Computed values

When CrSe2 (1H (trigonal prismatic) monolayer, P63/mmc) is measured, the band gap is 0.75 eV (monolayer, film, nanostructure, scanning tunneling spectroscopy). We ran PBE0 on 2H-CrSe2 (-1% biaxial strain in the (0001) plane) and found that its computed lowest direct band-gap energy E_dir is 1.976 eV.

When monoclinic Ga4Al3As7 (Cm, No. 8) (Cm order with 52% unlike pairs) is calculated with r2SCAN meta-GGA, the total energy with respect to the Cm configuration with 48% unlike-atom pairs is 0.305 meV atom⁻¹.

We ran GGA-PBEsol on Ba2TiSnO6 (Fm-3m) (-1.2% biaxial strain in the (001) plane) and found that its total energy per atom referenced to zero strain is 4.369 meV atom⁻¹ and its half-trace of the in-plane stress tensor (compression negative) is -4.218 GPa.

When hexagonal NiSe (P6_3/mmc, No. 194) (at 2.5 GPa) is calculated with r2SCAN meta-GGA (remark: without LO-TO splitting), the highest Γ-point phonon frequency is 220 cm^-1.

When Al2CO (P3m1) (on the lattice of Ga2CO) is calculated with SCAN, the computed band-gap energy is 0.00 eV.

When tetragonal La2NiSiO6 (P4/mmm, No. 123) (at 9 GPa) is calculated with r2SCAN meta-GGA (remark: not the ground state), the computed band-gap energy is 0.00 eV.

When monoclinic Ga2AlBN4 (Cm, No. 8) is calculated with GGA-PBEsol, the unit cell dimension a is 11.04 Å, the lattice parameter b is 3.021 Å, the c is 5.227 Å, the crystal density is 4.995 g/cm3, the mean NN distance is 1.742 Å and the lattice parameter β (conventional cell) is 117.2 degrees.

We ran GGA-PBE on HfWV2S8 (P2/m) and found that its computed band-gap energy is 0.00 eV.

In experiments on unstrained Pd3P (Fe3C type, oP16, Pnma), the band gap is 0 eV (a metal, no gap). When orthorhombic Pd3P (Pnma, No. 62) (+1.6% uniaxial strain along [010]) is calculated with AM05, the computed band-gap energy is 0.00 eV.

We ran DFT-LDA on trigonal NbMo2ReS8 (P3m1, No. 156) (remark: doubtful) and found that its net magnetic moment μ is 0.00 μB/atom.

When trigonal PbSn2C3 (P3m1, No. 156) (-3% uniaxial strain along [0001]) is calculated with GGA-PBEsol, the unit cell dimension a is 3.626 Å, the c is 8.578 Å, the crystal density is 8.172 g/cm3, the mean NN distance is 2.164 Å, the d_min(Pb–first shell) is 2.225 Å and the first-shell Pb bond distance (max.) is 2.247 Å.

When monoclinic Hf5C5O2 (C2/m, No. 12) is calculated with AM05, the density of states N(E) averaged over approximately E_F ± 0.4 eV is 0.146 states/eV per atom.

When ZrO2 (tetragonal, P42/nmc) is measured, the smallest direct gap is 5.87 eV (film, nanostructure, 5 nm layers in Al2O3 nanolaminate, Al2O3 absorption subtracted, optical transmission and reflection). We ran GW (G₀W₀@LDA) on tetragonal ZrO2 and found that its computed lowest direct band-gap energy E_dir is 5.798 eV.

When trigonal MgCd2Zn3O6 (P3m1, No. 156) (+2% biaxial strain in the (0001) plane) is calculated with DFT-LDA, the unit cell dimension a is 3.337 Å, the c is 15.91 Å, the crystal density is 5.856 g/cm3, the mean NN distance is 1.973 Å, the d_min(O–first shell) is 1.919 Å and the first-shell O bond distance (max.) is 2.182 Å.

We ran GGA-PBE on rhombohedral Pb5Zr3Hf2O15 (R3m, No. 160) and found that its crystal density is 8.514 g/cm3, its mean NN distance is 2.126 Å, its unit cell dimension a is 5.912 Å, its c is 36.86 Å and its mean first-shell distance ⟨R⟩ for the Hf site is 2.081 Å.

We ran GGA-PBEsol on tetragonal TaRuCo2 (P4/mmm, No. 123) and found that its density of states N(E) averaged over approximately E_F ± 0.2 eV is 1.012 states/eV per atom, its mean magnitude of the group velocity on the Fermi surface is 3.288 10⁵ m/s, its VRH shear modulus G is 141.8 GPa, its isotropic Young's modulus in the Voigt–Reuss–Hill (VRH) scheme is 364.4 GPa, its elastic stiffness constant C11 is 403.9 GPa and its elastic stiffness constant C12 is 253.8 GPa.

When rhombohedral LaRuFe2O6 (R3, No. 146) is calculated with WC, the net magnetic moment μ is 0.10 μB/atom.

We ran PET-MAD-S 1.6 (machine-learned potential) on trigonal CdZnO2 (P3m1, No. 156) (-1.5% biaxial strain in the (0001) plane, other dimensions held) and found that its total energy per atom referenced to zero strain is 4.919 meV atom⁻¹ and its half-trace of the in-plane stress tensor (compression negative) is -3.899 GPa.

Experiment gives Si0.5Ge0.5 (diamond-type random alloy, Fd-3m) a highest zone-centre phonon of 490 cm⁻¹ (film, 300 K, Raman scattering). When hexagonal SiGe (P6_3/mmc, No. 194) (+1.2% uniaxial strain along [11-20]) is calculated with GGA-PBEsol (remark: without LO-TO splitting), the highest Γ-point phonon frequency is 471 cm^-1.

We ran GGA-PBE on trigonal In2GaAlN4 (P3m1, No. 156) and found that its VRH shear modulus G is 72.05 GPa, its isotropic Young's modulus in the Voigt–Reuss–Hill (VRH) scheme is 185.5 GPa, its elastic stiffness constant C11 is 241.6 GPa, its elastic stiffness constant C12 is 96.62 GPa and its elastic stiffness constant C13 is 83.61 GPa.

We ran GGA-PBEsol on tetragonal Sr2ZnN2 (I4/mmm, No. 139) (+1% biaxial strain in the (100) plane) (remark: doubtful) and found that its static dielectric constant ε_0 is 17.8.

We ran GGA-PBE on Pb2ZrTiO6 (P4mm) (+0.5% uniaxial strain along [110]) and found that its volume is 14.2 Å3/atom.

When cubic LiCoSc2 (Fm-3m, No. 225) (on the lattice of LiRhSc2) is calculated with GGA-PBEsol (remark: doubtful: differences from other cells or methods may come from unequal k-meshes, smearings or other settings), the lowest optical phonon frequency at Γ (imaginary shown as negative) is 137.1 cm^-1.

When rhombohedral GeTiO3 (R-3, No. 148) (-1% biaxial strain in the (0001) plane) is calculated with rev-vdW-DF2, the unit cell dimension a is 4.961 Å, the c is 19.70 Å, the crystal density is 3.998 g/cm3, the mean NN distance is 1.919 Å, the d_min(O–first shell) is 1.908 Å and the first-shell O bond distance (max.) is 2.014 Å.

We ran LAK on Ni3Al4 (R-3m) (+6.75% shear strain between [0001] and [1-100]) and found that its density of states N(E) averaged over approximately E_F ± 0.2 eV is 0.540 states/eV per atom, its total energy per atom referenced to zero strain is 12.79 meV atom⁻¹ and its tangential stress is 4.782 GPa.

When monoclinic CdZn5S3Se3 (Cm, No. 8) (-1.5% biaxial strain in the (001) plane) is calculated with Stillinger-Weber (force field), the total energy per atom referenced to zero strain is 3.852 meV atom⁻¹ and the half-trace of the in-plane stress tensor (compression negative) is -1.905 GPa.

We ran r2SCAN meta-GGA on Sr2TiRuO6 (P4/mmm) (+2.4% biaxial strain in the (001) plane) and found that its density of states N(E) averaged over approximately E_F ± 0.2 eV is 0.162 states/eV per atom.

We ran PET-OMAD-S (machine-learned potential) on trigonal TaWMo3N5 (P3m1, No. 156) and found that its volume is 10.1 Å3/atom.

We ran r2SCAN+D3(BJ) on monoclinic W2V2S5Te3 (Cm, No. 8) (+2.4% biaxial strain in the (100) plane) and found that its volume is 20.9 Å3/atom.

In experiments on HfSiO4 (I41/amd), the Young's modulus is 297 GPa (powder, nanoindentation). We ran GGA-PBE on cubic HfSiO4 (F-43m, No. 216) and found that its VRH shear modulus G is 21.86 GPa, its isotropic Young's modulus in the Voigt–Reuss–Hill (VRH) scheme is 61.38 GPa, its elastic stiffness constant C11 is 126.2 GPa, its elastic stiffness constant C12 is 97.00 GPa and its elastic stiffness constant C44 is 28.61 GPa.

When tetragonal SnZnTe2 (P4mm, No. 99) is calculated with rev-vdW-DF2, the lowest optical phonon frequency at Γ (imaginary shown as negative) is 34.46 cm^-1.

We ran PBE+D4 on infinite-layer CaCuO2 and found that its density of states N(E) averaged over approximately E_F ± 0.4 eV is 0.186 states/eV per atom.